Computed values

Zr8V (I4/mmm, no. 139), +3% (001) biaxial strain, out-of-plane dimension fixed | PET-OMat-S (machine-learned potential) | energy difference ΔE with respect to the unstrained lattice 20.75 meV per atom | mean in-plane stress σ∥ (positive = tensile) 4.868 GPa
Mn2IrRh2PtAl2 (P-4m2), P-4m2 order with 67% unlike pairs | HSEsol | density of electronic states g(E) within roughly 0.4 eV on either side of the Fermi level 0.143 states/eV per atom | spin polarization near the Fermi level 22.83 % | largest local magnetic moment (spin contribution) 4.162 μB
FeBiO (R-3m) | AM05 (remark: doubtful) | spin polarization near the Fermi level -43.38 %
TiFe2Al (P4/mmm, no. 123), -2.25% (100) biaxial strain, out-of-plane dimension fixed | EAM (force field) | lowest zone-center optical phonon frequency (negative if imaginary) 185.3 1/cm
β-UCdO4, +1.6% strain applied along the [001] axis | r2SCAN | volume per atom 14.3 Å³ per atom; vs measured: unstrained UCdO4 (Cmmm): volume 14.09 Å³/atom (diffraction)
Zr2S3Se, freestanding sheet | HSEsol | computed Eg 1.56 eV
NiTlSe (C2/m, no. 12) | PET-OMat-S (machine-learned potential) | volume per atom 23.2 Å³ per atom
CrInTe4 (P2/m) | MACE-MPA-0 (machine-learned potential) | volume per atom 29.8 Å³ per atom
Sr4Pd8Bi3Sb (Fmm2) | HSE06 | density of electronic states g(E) within roughly 0.4 eV on either side of the Fermi level 0.317 states/eV per atom
SrAgAs (I41md) | HSE06 | polycrystalline transverse sound velocity 2.040 km/s | ΘD (elastic) 229.9 K; vs measured: SrAgAs (P63/mmc): Debye temperature 220 K (single crystal, calorimetric, low-temperature Cp/T fit with T^3 and T^5 terms)
LaPdMnGe2 (I-4m2, no. 119), 120° spin spiral | WC (remark: doubtful) | energy relative to the solution from a ferromagnetic initial guess 21.48 meV per Mn atom
Ni2Mo2Si3Ge (P4mm) | PBEsol | volume per atom 12.8 Å³ per atom
SnB2VO6 (R-3), -1.6% uniaxial strain along [0001] | r2SCAN | magnetic moment per atom 0.10 μB/atom
LaPdSb2 (P4/nmm, no. 129) | PBEsol+D3(BJ) | density of electronic states g(E) within roughly 0.4 eV on either side of the Fermi level 0.608 states/eV per atom
Al5Cd (Pmma, no. 51), same cell size and shape as Al5Zn | r2SCAN | density of electronic states g(E) within roughly 0.4 eV on either side of the Fermi level 0.335 states/eV per atom
C4H20B4Cl2P2O6 (P-1, no. 2) | LDA | computed Eg 3.57 eV